First-principles data

When Ta₃CuAl₂ (space group Pm) is calculated with HSE12+SOC, the computed E_gap is 0.00 eV.
We ran GGA-PBEsol on Mg₃Pt₂Au (space group P4/mmm) (biaxially strained by +1.5% in the (110) plane) and found that its computed E_gap is 0.00 eV.
We ran GGA-PBEsol on Ta₂Nb₃VC₃ (space group P3m1) and found that its computed E_gap is 0.00 eV.
When Ca₃SnS₄ (space group P4/mmm) (at 6 GPa) is calculated with B1WC, the computed E_gap is 0.64 eV.
We ran LDA on Ag₂GeTeO₆ (space group R3) and found that its computed E_gap is 0.28 eV.
We ran r2SCANh on Cs₂NaInBr₄ (space group P2/m) and found that its computed E_gap is 3.59 eV.
We ran HSE06+D3(BJ) on Ga₂SeS (space group R3m) (+2% biaxial (0001) strain at constant perpendicular cell length) and found that its computed E_gap is 1.84 eV.
When KAu₂P₂ (space group I4/mmm) is calculated with HISS, the computed E_gap is 0.00 eV.
When Sn₃Ge (space group C2/m) is calculated with HSE, the computed E_gap is 0.00 eV.
We ran HSE on ZnS (space group R3m) (on the lattice of ZnSe) and found that its computed E_gap is 2.78 eV. Measurements on unstrained ZnS (zinc blende, F-43m) find a band gap of 3.68 eV (direct, bulk).
We ran GGA-PBEsol on InGa₂N₃ (space group P3m1) (biaxially strained by -1.2% in the (0001) plane) and found that its computed E_gap is 0.43 eV.
We ran HSE on Ca2YLuCo4Ge4 (space group C2/m) and found that its computed E_gap is 0.00 eV.
We ran HSE03 on Cs2KCl3 (space group P-3m1) and found that its computed E_gap is 5.90 eV.
When Hf2N2Se (space group Immm) is calculated with HSE, the computed E_gap is 2.92 eV.
When VCuAl₂ (space group P4/mmm) is calculated with r2SCAN+SOC, the computed E_gap is 0.00 eV.
When delafossite ScCuO₂ (space group R3̄m) is calculated with GW (G0W0@HSE06), the computed E_gap is 3.86 eV. In the lab, it shows an optical gap of 3.88 eV (3-layer polytype, powder, UV-vis absorption spectra).